{"compound": "AgBr (silver bromide)", "space_group": "P-421m", "method": "DFT-r2SCAN", "volume [Å^3/atom]": 25.2, "experiment": "AgBr (Fm-3m): volume = 24.07 Å³/atom (diffraction)"}
{"compound": "Bi2SiSe5", "space_group": "P21/c", "method": "r2SCAN+rVV10", "volume [Å^3/atom]": 29.4}
{"compound": "AlTi2N3", "space_group": "P3m1", "method": "DFT-r2SCAN", "volume [Å^3/atom]": 9.8}
{"compound": "W6Ge", "space_group": "Pmmm", "method": "DFT-r2SCAN", "volume [Å^3/atom]": 15.7}
{"compound": "FeScSe3", "space_group": "P-1", "method": "r2SCAN+rVV10", "volume [Å^3/atom]": 24.0}
{"compound": "Mg2VSe4F", "space_group": "Pm", "method": "r2SCAN+rVV10", "volume [Å^3/atom]": 20.3}
{"compound": "Co3Au", "space_group": "Pbcm", "method": "DFT-r2SCAN", "volume [Å^3/atom]": 12.4}
{"compound": "La2NbO4", "space_group": "P2/m", "method": "DFT-r2SCAN", "volume [Å^3/atom]": 16.0}
{"compound": "NbN", "space_group": "P-62m", "method": "DFT-PBEsol", "volume [Å^3/atom]": 11.2, "experiment": "NbN (Fm-3m): volume = 10.50 Å³/atom (diffraction)"}
{"compound": "TaAu2", "space_group": "I4/mmm", "method": "DFT-r2SCAN", "volume [Å^3/atom]": 17.5}
{"compound": "Be2Co(BO3)2", "space_group": "R-3", "method": "r2SCAN+U+rVV10", "volume [Å^3/atom]": 9.0}
{"compound": "NiTa4N3", "space_group": "P63/mmc", "method": "DFT-r2SCAN", "volume [Å^3/atom]": 11.8}
{"compound": "LiReO4 (lithium perrhenate)", "space_group": "F-43m", "method": "DFT-r2SCAN", "volume [Å^3/atom]": 31.3, "experiment": "LiReO4 (P-1): volume = 14.47 Å³/atom (diffraction)"}
{"compound": "RbNa(NO3)2", "space_group": "Pc", "method": "DFT-r2SCAN", "volume [Å^3/atom]": 15.0}
{"compound": "WMo2N", "space_group": "Cmcm", "method": "DFT-r2SCAN", "volume [Å^3/atom]": 13.0}
{"compound": "IrIn2", "space_group": "Fm-3m", "method": "DFT-r2SCAN", "volume [Å^3/atom]": 21.4}